Simulation summary

formula  space group  method  remark  E_form [eV/atom]  expt.
Ba2CPNBr2  Cm, No. 8  r2SCAN meta-GGA  -  -1.54  -
B-Ta2O5  -  MACE-MPA-0+D3(BJ) (machine-learned potential)  -  -3.03  Ta2O5 (phase not stated): formation enthalpy = -488.8 kcal/mol (298 K, combustion calorimetry)
Ba2MgZn3Si4  P-4m2, No. 115  HSE06 hybrid DFT  -  -0.28  -
Mg3CuAl3Ge2  P-62m  AM05  doubtful: it includes the strain energy of another functional's geometry  -0.16  -
Sc3CoCu2  Cmmm, No. 65  DFT (PBEsol)  -  -0.30  -
Pd3B2  R-3c, No. 167  r2SCAN+rVV10  doubtful: it includes the strain energy of another functional's geometry  -0.15  -
LaPbO2Cl  P21/m  SCAN  doubtful: it includes the strain energy of another functional's geometry  -2.64  -
Hf3ZrTi2Ag6  Cmm2  HSE06 hybrid DFT  -  -0.06  -
Zr3SOSe3Te  Cm  MACE-MPA-0 (machine-learned potential)  doubtful: it includes the strain energy of another functional's geometry  -1.59  -
AgAlO2  Pna2_1, No. 33  DFT-LDA  doubtful: it includes the strain energy of another functional's geometry  -2.13  -
SrCaGe  P-62m  r2SCAN+D3(BJ)  -  -0.72  -
Sn2SiGeO6  C2/m, No. 12  r2SCAN+D3(BJ)  -  -1.75  -
Bi3AsSe3  P2_1/m, No. 11  r2SCAN+D4  doubtful: it includes the strain energy of another functional's geometry  -0.27  -
WNi2Pt4Cu5  Cm  SevenNet-l3i5 (machine-learned potential)  doubtful: it relaxed to a cell whose proportions differ from the given one's by over 8%  -0.17  -
GaB7In4P8As4  Fmm2, No. 42  PET-OMat-S (machine-learned potential)  -  0.02  -
GaAl6N7  Imm2, No. 44  MACE-MPA-0 (machine-learned potential)  -  -1.32  -
rhombohedral LaFeO3  -  MS-PBEl  -  -2.38  LaFeO3 (Pnma): formation enthalpy = -1351 kJ/mol, or -2.801 eV/atom (compiled experimental thermochemistry)
CaGa2P2O7  R32, No. 155  HSE06 hybrid DFT  -  -2.14  -
Ba4As  Pm-3m  HSE06 hybrid DFT  -  -0.56  -
TaSi3Ge4  P-43m, No. 215  BEEF-vdW  -  0.43  -
HfZr3In4N8  I4mm  PET-MAD-S 1.6 (machine-learned potential)  -  -0.89  -
FeCo3Ni3  P63/m  DFT (PBEsol)  -  -0.04  -
CdBe2HgTe4  I-4  SevenNet-l3i5 (machine-learned potential)  -  -0.33  -
Nb10FeCo  I4/mmm, No. 139  PET-OMat-S (machine-learned potential)  -  0.01  -